Computed values

* AgTi2 in I4/mmm: r2SCAN+SOC DOS within ~0.2 eV of EF 0.603 states/eV per atom
* HfPd in P4/nmm, (110) biaxial strain, ε = +3%: optB88-vdW DOS within ~0.2 eV of EF 0.921 states/eV per atom, mean carrier speed at the Fermi energy 2.276 10⁵ m/s
* C3H5As3O8 in Cmc21: HISS calculated band-gap energy 3.99 eV
* Zn3SiGe2C3S3 in P31c: r²SCAN mass per unit volume 4.715 g cm⁻³, average nearest-neighbour interatomic distance 2.057 Å, lattice parameter along the a axis 5.842 Å, c lattice constant 11.96 Å
* NiPW in P-62m, -3.6% [0001] uniaxial strain: HSE06 DOS within ~0.2 eV of EF 0.537 states/eV per atom
* NO (nitric oxide) in P21/c: r2SCAN+D3(BJ) (remark: doubtful: it relaxed to a cell whose proportions differ from the given one's by over 8%) conduction-band effective mass 3.04 m₀
* Co4InPt5 in P4/mmm: PBEsol cell volume per atom 13.8 A^3/atom
* Pb3Be2S5 in C2/m: N12 (remark: doubtful: it includes the strain energy of another functional's geometry) E_form -0.34 eV per atom
* 3R-molybdenum diselenide in R3m, +1% [0001] uniaxial strain: LDA conduction-band effective mass 0.57 m₀; vs lab value: MoSe2 (1H monolayer, P63/mmc): electron mass = 0.8 m_e (monolayer, temperature dependence of Shubnikov-de Haas oscillation amplitude)
* δ-titanium nitride: PBEsol+SOC calculated band-gap energy 0.00 eV; vs lab value: band gap = 0 eV (rock-salt (B1), a metal, no gap)
* FePt2Zn in Pmmm, all spins aligned parallel: LDA calculated band-gap energy 0.00 eV
* ordered Al0.5Ga0.5N in P3m1, P3m1 site ordering, fraction of unlike pairs = 50%: WC (remark: doubtful: it includes the strain energy of another functional's geometry) E_rel (reference: P3m1 ordering, 25% unlike pairs) 0.135 meV per atom
* Mo3S2Te6Ti in P3m1: rev-vdW-DF2 cell volume per atom 23.5 A^3/atom
* VGaO2 in R-3m: MACE-MPA-0 (machine-learned potential) (remark: doubtful: it relaxed to a cell whose proportions differ from the given one's by over 8%) cell volume per atom 12.6 A^3/atom
* Bi3ClO4 in P4/mmm: PBEsol cell volume per atom 17.1 A^3/atom; vs lab value: Bi3ClO4 (C2/c): volume = 18.66 Å³/atom (293 K, diffraction)
* Nb8Re in I4/mmm: HSE06 cell volume per atom 17.4 A^3/atom
* ClHSTi in R3m: rVV10 calculated smallest direct gap 1.352 eV
* SeSnTeTl2 in P21/m: PBEsol conduction-band effective mass 0.18 m₀
* C6H14N2Te10 in P-1: r2SCAN+D4 (remark: without LO-TO splitting) highest Γ-point phonon frequency 3025 cm^-1
* GeMg2S6Sn in R3: rev-vdW-DF2 calculated smallest direct gap 1.100 eV
* Fe5InMn2 in I4/mmm, constrained to the Mn2Fe5Al lattice: PBEsol bulk elastic modulus 284 GPa
* F30O6Te7 in R-3: LDA calculated smallest direct gap 2.760 eV
* GeLaPtSi in Cmcm: BEEF-vdW E_form -0.97 eV per atom
* O6Pb2SnTi in P4mm: HSE06 calculated smallest direct gap 3.432 eV